DFT results

The (101) surface of β-Cu2HgI4 (I-42m) (5.4 Å film) was studied in GGA-PBEsol, where its ionization energy equals 5.30 eV.
Within SevenNet-0 (machine-learned potential), Al2 As1 Ga3 Sb4 (#8) is found to have a shear modulus (Hill average) of 18.15 GPa, a Young's modulus (Hill average) of 48.17 GPa, a Poisson's ratio (Hill average) of 0.327, a Vickers hardness (empirical estimate) of 2.740 GPa, a longitudinal speed of sound in a polycrystal of 3.845 km/s and a transverse speed of sound in a polycrystal of 1.949 km/s.
Ca1 O6 Pb1 Ru1 Ti1 (#82) was studied in GGA-PBE (remark: doubtful: the cell and its end members may not have kept one structure), where its energy of mixing from PbCaRu2O6 and PbCaTi2O6 in the I-42m structure equals -8.545 meV/atom.
Within r²SCAN, a neutral vacant germanium site (Vac_Ge) in Ge2 Li1 N3 (#36) (supercell size: 36 atoms, reference: pure elements) is found to have a formation energy of 8.75 eV.
A neutral vacant thorium site (Vac_Th) in I2 Te2 Th1 (#12) (supercell size: 30 atoms, reference: pure elements) was studied in r2SCAN+D3(BJ), where its formation energy equals 7.00 eV.
Within GGA-PBEsol, As3 P1(10-11) (#166) (10.8 Å thick film) is found to have a work function of 4.55 eV.
Within PBE+D3(BJ), 6H-CdI2 (P-3m1) is found to have a volume of 35.5 Å³ per atom. In experiments on CdI2 (P3m1), the volume is 35.47 Å³/atom (diffraction).
Within LDA, Cl substituting for O (next to 2 Al and 2 In) in InAlO3 (R32) (1 in 24) is found to have a computed widest gap near the Fermi level of 2.167 eV and a computed gap between filled and empty levels of 0.000 eV.
Within revPBE, Mn1 S3 Sc2 (#71) (remark: not the ground state) is found to have a magnetic moment of 0.69 μB per atom.
An ultrathin sheet of molybdenum disulfide was studied in HSE06, where its ionization energy equals 6.43 eV.
An ultrathin sheet of ordered In0.5Ga0.5S (#186) (3-layer-thick film) was studied in optB88-vdW (remark: doubtful), where its ionization energy equals 6.31 eV.
C2 Ge1 Si11 Sn2 (#8) was studied in GGA-PBEsol, where its formation energy equals 0.32 eV per atom.